[r²SCAN] Mo1 V5 in P-3m1: unit cell dimension a = 4.253 angstrom, c-axis length = 5.214 angstrom, theoretical density = 7.131 g/cm3, mean NN distance = 2.561 angstrom, min. V–1NN distance = 2.546 angstrom, longest V–X distance (X = first-shell neighbor) = 3.051 angstrom
[r²SCAN] Pb4 S1 Te3 in C2/m: unit cell dimension a = 14.99 angstrom, unit cell dimension b = 4.522 angstrom, c-axis length = 7.815 angstrom, theoretical density = 7.914 g/cm3, mean NN distance = 3.124 angstrom, interaxial angle β in the conventional cell = 99.92 degrees
[r²SCAN] Cl2 I1 Rb1 in R-3m: unit cell dimension a = 6.144 angstrom, c-axis length = 12.40 angstrom, theoretical density = 3.480 g/cm3, mean NN distance = 2.814 angstrom, mean nearest-neighbour distance of Cl = 2.559 angstrom
[r²SCAN] BaPdSe2O6 in C2/c: unit cell dimension a = 8.332 angstrom, unit cell dimension b = 5.210 angstrom, c-axis length = 15.94 angstrom, theoretical density = 4.780 g/cm3, mean NN distance = 1.837 angstrom, interaxial angle β in the conventional cell = 91.29 degrees [measured: a = 8.083, b = 5.221, c = 16.004 Å (single crystal, 293 K, single-crystal X-ray diffraction, on the paper's own axes)]
[GGA-PBEsol] cubic antiperovskite Ca3NSb, P = 1.5 GPa: unit cell dimension a = 4.765 angstrom, theoretical density = 3.930 g/cm3, mean NN distance = 2.580 angstrom, min. Ca–1NN distance = 2.382 angstrom, longest Ca–X distance (X = first-shell neighbor) = 2.382 angstrom, (V − V0)/V0 = -2.270 % [measured: Ca3NSb (Pm-3m) at ambient pressure: a = 4.854 Å (diffraction)]
[r²SCAN] Ba1 Ge3 Si1 in I4mm: unit cell dimension a = 4.690 angstrom, c-axis length = 10.85 angstrom, mean radius of the first coordination shell around the germanium site = 2.654 angstrom
[r²SCAN] Hf1 Mg3 Pd4 in P4/mmm: unit cell dimension a = 3.203 angstrom, c-axis length = 12.90 angstrom, theoretical density = 8.498 g/cm3, mean NN distance = 2.767 angstrom
[HSE] Ba2Sr2P2O in I4/mmm, +2% biaxial strain in the (001) plane: unit cell dimension a = 4.961 angstrom, c-axis length = 16.60 angstrom, theoretical density = 4.290 g/cm3, mean NN distance = 2.817 angstrom, min. Sr–1NN distance = 2.481 angstrom, longest Sr–X distance (X = first-shell neighbor) = 2.481 angstrom
[GGA-PBEsol] YMnFeSi2 in I-4m2: unit cell dimension a = 3.844 angstrom, c-axis length = 10.05 angstrom, theoretical density = 5.722 g/cm3, mean NN distance = 2.442 angstrom, average distance between Y and its 16 nearest neighbours = 3.075 angstrom
[r²SCAN] CsAcSe2 in P63/mmc: unit cell dimension a = 4.621 angstrom, c-axis length = 16.84 angstrom, theoretical density = 5.522 g/cm3, mean NN distance = 3.280 angstrom, min. Cs–1NN distance = 3.690 angstrom, longest Cs–X distance (X = first-shell neighbor) = 3.690 angstrom
[r²SCAN] As1 Cd1 P1 Sn1 in I2_12_12_1: unit cell dimension a = 6.003 angstrom, unit cell dimension b = 6.064 angstrom, c-axis length = 11.83 angstrom, theoretical density = 5.199 g/cm3, mean NN distance = 2.568 angstrom
[r²SCAN] Al5 Ni1 in P-3m1: unit cell dimension a = 2.794 angstrom, c-axis length = 13.04 angstrom, theoretical density = 3.645 g/cm3, mean NN distance = 2.627 angstrom
[r²SCAN] Au2 Cu3 in I4/mmm, P = 6 GPa: unit cell dimension a = 3.035 angstrom, c-axis length = 14.58 angstrom, theoretical density = 14.46 g/cm3, mean NN distance = 2.563 angstrom, min. Cu–1NN distance = 2.466 angstrom, longest Cu–X distance (X = first-shell neighbor) = 3.038 angstrom
[r²SCAN] Al5 As5 In1 P1 in Pmm2, P = 2 GPa: unit cell dimension a = 4.001 angstrom, unit cell dimension b = 4.009 angstrom, c-axis length = 16.99 angstrom, theoretical density = 3.992 g/cm3, mean NN distance = 2.435 angstrom, min. P–1NN distance = 2.373 angstrom
[GGA-PBEsol] Ir1 Ru1 Sn1 Ti1 in I-4m2: unit cell dimension a = 4.198 angstrom, c-axis length = 6.970 angstrom, theoretical density = 12.43 g/cm3, mean NN distance = 2.728 angstrom
[r2SCAN+rVV10] Hf2 S2 Se4 Sn1 in C2: unit cell dimension a = 6.455 angstrom, unit cell dimension b = 11.26 angstrom, c-axis length = 6.206 angstrom, theoretical density = 6.300 g/cm3, mean NN distance = 2.606 angstrom, interaxial angle β in the conventional cell = 90.06 degrees
[HSE] Ag1 Ga1 Mg2 Te4 in I-42m: unit cell dimension a = 6.440 angstrom, c-axis length = 12.48 angstrom, theoretical density = 4.727 g/cm3, mean NN distance = 2.699 angstrom, min. Mg–1NN distance = 2.790 angstrom, longest Mg–X distance (X = first-shell neighbor) = 2.790 angstrom
[r²SCAN] Cd1 Hf5 in P4/mmm: unit cell dimension a = 3.152 angstrom, c-axis length = 13.29 angstrom, theoretical density = 12.64 g/cm3, mean NN distance = 3.122 angstrom, average distance between Cd and its 12 nearest neighbours = 3.135 angstrom
[r²SCAN] B3 In1 N4 in Cm, biaxial ε∥ = +0.5%, (001) plane: unit cell dimension a = 9.524 angstrom, unit cell dimension b = 2.667 angstrom, c-axis length = 5.699 angstrom, theoretical density = 4.828 g/cm3, mean NN distance = 1.570 angstrom, min. N–1NN distance = 1.468 angstrom
[r²SCAN] Mg1 Sc2 Zr1 in P4/mmm: unit cell dimension a = 3.279 angstrom, c-axis length = 8.853 angstrom, theoretical density = 3.585 g/cm3, mean NN distance = 3.195 angstrom
[r²SCAN] Cu2 Hf1 Sc3 in P4/mmm: unit cell dimension a = 3.212 angstrom, c-axis length = 11.07 angstrom, theoretical density = 6.406 g/cm3, mean NN distance = 2.866 angstrom
[r²SCAN] Cd1 Te5 Zn4 in P3m1, biaxial ε∥ = -1%, (0001) plane: unit cell dimension a = 4.325 angstrom, c-axis length = 36.34 angstrom, theoretical density = 5.708 g/cm3, mean NN distance = 2.660 angstrom, min. Cd–1NN distance = 2.770 angstrom, longest Cd–X distance (X = first-shell neighbor) = 2.814 angstrom
[r²SCAN] Al1 In1 N4 Sc2 in R3m: unit cell dimension a = 3.145 angstrom, c-axis length = 30.75 angstrom, theoretical density = 5.444 g/cm3, mean NN distance = 2.196 angstrom, min. N–1NN distance = 2.120 angstrom, longest N–X distance (X = first-shell neighbor) = 2.316 angstrom
[HSE] tetragonal zircon BiVO4 in I4_1/amd: unit cell dimension a = 7.310 angstrom, c-axis length = 6.410 angstrom, theoretical density = 6.281 g/cm3, mean NN distance = 1.817 angstrom, min. V–1NN distance = 1.701 angstrom, longest V–X distance (X = first-shell neighbor) = 1.701 angstrom [measured: a = 7.303 Å (dreyerite, zircon type, single crystal, X-ray diffraction), density 6.25 g/cm³ (dreyerite, X-ray)]
[r²SCAN] In1 Pd1 in Pm-3m: unit cell dimension a = 3.272 angstrom, theoretical density = 10.49 g/cm3, mean NN distance = 2.834 angstrom, average distance between In and its 8 nearest neighbours = 2.834 angstrom [measured: a = 3.246 Å (CsCl type)]
[r²SCAN] Br4 Cl2 Rb2 Zr1 in C2/m, under uniaxial strain of +1% in the [010] direction: unit cell dimension a = 12.55 angstrom, unit cell dimension b = 7.617 angstrom, c-axis length = 6.241 angstrom, theoretical density = 3.656 g/cm3, mean NN distance = 2.755 angstrom, min. Br–1NN distance = 2.648 angstrom
[r²SCAN] C2 Ga1 Ge1 V4 in P-6m2: unit cell dimension a = 2.960 angstrom, c-axis length = 12.39 angstrom, theoretical density = 6.536 g/cm3, mean NN distance = 2.176 angstrom
[HSE] Ca2MnO3 in Immm: unit cell dimension a = 3.295 angstrom, unit cell dimension b = 4.710 angstrom, c-axis length = 9.873 angstrom, theoretical density = 3.969 g/cm3, mean NN distance = 2.291 angstrom
[HSE] Ga1 In4 P4 Sb1 in Imm2, P = 3 GPa: unit cell dimension a = 4.135 angstrom, unit cell dimension b = 4.136 angstrom, c-axis length = 29.41 angstrom, theoretical density = 5.114 g/cm3, mean NN distance = 2.509 angstrom, min. Sb–1NN distance = 2.719 angstrom
[GGA-PBEsol] Al2 Co3 Cu1 in P4mm: unit cell dimension a = 2.793 angstrom, c-axis length = 8.744 angstrom, theoretical density = 7.166 g/cm3, mean NN distance = 2.425 angstrom, average distance between Cu and its 14 nearest neighbours = 2.635 angstrom
[r²SCAN] L12 MnPt3: unit cell dimension a = 3.909 angstrom, theoretical density = 17.79 g/cm3, mean NN distance = 2.764 angstrom [measured: a = 3.897 Å (diffraction)]
[r²SCAN] Ge4 Si1 Sn3 in Amm2: unit cell dimension a = 4.230 angstrom, unit cell dimension b = 8.467 angstrom, c-axis length = 12.03 angstrom, theoretical density = 5.201 g/cm3, mean NN distance = 2.535 angstrom